Calculated properties

DFT (r2SCAN) predicts that NaCl-type GaTe has a cell volume per atom of 25 Å³ per atom. In experiments on GaTe (C2/m), the volume is 29.94 Å³/atom (diffraction).
DFT (LDA) gives Al1 C2 Nb2 Ti1 (space group P6$_3$/mmc, no. 194) a density of electronic states g(E) within roughly 0.4 eV on either side of the Fermi level of 0.296 states/eV per atom.
r2SCAN+rVV10 predicts that Al1 B4 Mn3 (space group Pmmm, no. 47) (-2% biaxial strain in the (001) plane) has a density of electronic states g(E) within roughly 0.2 eV on either side of the Fermi level of 0.556 states/eV per atom, a spin polarisation of the electronic states near the Fermi level of -40.67 % and a largest on-site spin moment of 2.283 μ_B.
optB88-vdW predicts that Rh3Pb2S2 (space group R-3m) (-1.6% biaxial strain in the (0001) plane) has a density of electronic states g(E) within roughly 0.2 eV on either side of the Fermi level of 0.463 states/eV per atom, a strain energy of 5.121 meV per atom and an average of the two in-plane principal stresses (tension taken as positive) of -2.938 GPa.
PET-OMat-S+D3(BJ) (machine-learned potential) gives Au1 C2 Cs1 (space group P4$_2$/mmc, no. 131) a lowest zone-center optical phonon frequency (negative if imaginary) of 15.86 cm⁻¹.
hybrid DFT (HSE06) gives Co2 Fe9 Mn1 (space group P4/mmm, no. 123) a formation energy of -0.1 eV/atom.
DFT (PBEsol) predicts that Ga1 Mn6 Sn5 Zr1 (space group P-6m2, no. 187) has a K$_0$ of 133 GPa.
HLE17 gives Hg1 I2 Mn1 (space group C2/m, no. 12) a largest on-site spin moment of 4.511 μ_B.